DFT results

Calculations on CrVO4-type thallium(III) phosphate with DFT (PBEsol) yield a formation energy of -1.66 eV per atom.
With r2SCAN meta-GGA, we obtain for orthorhombic VRhGe [Pnma] a calculated band gap of 0.00 eV.
With r2SCAN+U+rVV10, we obtain for trigonal MnZrI6 [P-31c] a calculated band gap of 1.86 eV.
Calculations on trigonal RbP3O8 [P-3] with r2SCAN meta-GGA yield a volume of 13.0 Å³ per atom.
With r2SCAN meta-GGA, we obtain for monoclinic Cs2TlGdO4 [P21] (remark: the magnetic order is undecided) a largest atomic moment of 6.80 μB, a magnetisation of 0.44 T and a lead of parallel spins over the best other order of 0.0 meV per magnetic atom.
Calculations on orthorhombic EuMgF4 [Cmc21] with DFT (PBE) yield a volume of 14.0 Å³ per atom.
Calculations on hexagonal TlBiHgF6 [P-6] with HSE06 hybrid DFT yield a magnetic moment of 0.00 μB per atom.
Calculations on Fe2InSn3 [Fmm2] with DFT (PBE) yield a formation energy of 0.04 eV per atom.
With r2SCAN meta-GGA, we obtain for monoclinic Ag2ZnCl4 [P21/m] a formation energy of -0.91 eV per atom.
With r2SCAN+U fit to orders, we obtain for tetragonal Rb2NaCrF5 [P4/mmm] (transition: Néel) a mean-field Néel temperature by the fit to orders of 125 K and a Curie-Weiss temperature by the fit to orders of -131 K.
Calculations on monoclinic MnOs2O6 [C2/m] with r2SCAN+U yield a magnetisation of 0.00 T and a lead of parallel spins over the best other order of -6 meV per magnetic atom.
With r2SCANh, we obtain for orthorhombic CdAlPS [Pmn21] a calculated band gap of 3.00 eV.
Calculations on monoclinic Li4CoRuO6 [C2] with r2SCAN meta-GGA yield a volume of 8.4 Å³ per atom.
Calculations on AuGaO2 [R-3m] with r2SCAN+rVV10 yield a density of 10.42 g/cm³, an energy above competing phases of 3 meV/atom and a cohesive energy of 4.51 eV/atom.
With DFT (PBE), we obtain for hexagonal La3TiSb5 [P63/mcm] a calculated band gap of 0.00 eV.
With r2SCAN meta-GGA, we obtain for HfO2 [P42/nmc] (no spin) a density of 10.50 g/cm³ and a cohesive energy of 7.77 eV/atom. Measurements on HfO2 (monoclinic, P21/c) find a cohesive energy of 7.81 eV per atom (atomization enthalpy at 298 K, thermochemical cycle). Measurements on HfO2 (phase not stated) find a density of 10.108 g/cm³ (X-ray diffraction).
With r2SCAN meta-GGA, we obtain for Heusler Au2ZrIn [Fm-3m] a formation energy of -0.52 eV per atom.
Calculations on KRhS2 [R-3m] with r2SCANh yield a magnetic moment of 0.00 μB per atom.
With r2SCAN meta-GGA, we obtain for monoclinic Cu2TcO4Cl3 [C2] a largest atomic moment of 0.55 μB, a magnetisation of 0.00 T and a lead of parallel spins over the best other order of -23 meV per magnetic atom.
With r2SCAN+rVV10, we obtain for triclinic titanium trichloride [P-1] a largest atomic moment of 0.76 μB, a magnetisation of 0.06 T and a lead of parallel spins over the best other order of 2 meV per magnetic atom.
With r2SCAN meta-GGA, we obtain for MnRh2Si2 [Pnma] a formation energy of -0.51 eV per atom.
Calculations on tetragonal Li2PbBr4 [P4/mmm] with r2SCAN+rVV10 yield a volume of 28.4 Å³ per atom.
Calculations on Ac2Cu2O5 [Pmmm] with r2SCAN meta-GGA yield a formation energy of -2.36 eV per atom.
With r2SCAN meta-GGA, we obtain for orthorhombic Rb2K2O(O2) [Cmmm] a magnetic moment of 0.00 μB per atom.
With DFT (PBE), we obtain for orthorhombic CsCu3O4 [Cmmm] a volume of 18.7 Å³ per atom.
With r2SCAN meta-GGA, we obtain for triclinic HfTaO4Cl [P-1] (no spin) a density of 6.66 g/cm³ and a cohesive energy of 6.98 eV/atom.
Calculations on trigonal Fe4Mo2O13 [P312] with r2SCAN meta-GGA yield a volume of 13.0 Å³ per atom.
Calculations on orthorhombic MnNiP [Pnma] with r2SCAN+rVV10 yield a magnetic moment of 0.00 μB per atom.
Calculations on hexagonal CrMoN2 [P63/mmc] with r2SCAN meta-GGA yield a magnetic moment of 0.00 μB per atom.
Calculations on tetragonal iron(II) sulfide [I-4m2] with r2SCAN+rVV10 yield a volume of 18.5 Å³ per atom. In the lab, FeS (P-62c) shows a volume of 15.10 Å³/atom (diffraction).
With r2SCAN+rVV10, we obtain for triclinic Ac6OsI10 [P-1] a formation energy of -1.48 eV per atom.
With r2SCAN+rVV10, we obtain for BaSr2Cu3P3 [P-62m] a volume of 21.4 Å³ per atom.